DFT results

Calculations on BeGeNa2S4 in No. 82 with r2SCAN yield an εs of 9.
Calculations on ordered In0.4Al0.6N in No. 160 (under an applied pressure of 20 GPa) with r2SCAN+D4 yield an εs of 9.
When unstrained Br3CsPb (Pnma) is measured, the static permittivity is 20.5 (MHz dielectric measurement). With PBEsol, we obtain for Br3CsPb in No. 63 (biaxial ε∥ = +2.4%, (010) plane) an εs of 21.
Calculations on Cs2F4Zn in No. 139 with r2SCAN yield an εs of 8.
Calculations on CaLa2O6Zr in No. 146 with PBEsol yield an εs of 21.
With r2SCAN+D4, we obtain for GaIn3Mg2O8 in No. 166 (biaxial ε∥ = -3.6%, (11-20) plane) an εs of 9.
With PBEsol, we obtain for RbBiSTe in R3m an εs of 31.
Calculations on SSe2TeZn4 in No. 121 (uniaxially strained by -2% along [001]) with r2SCAN yield an εs of 10.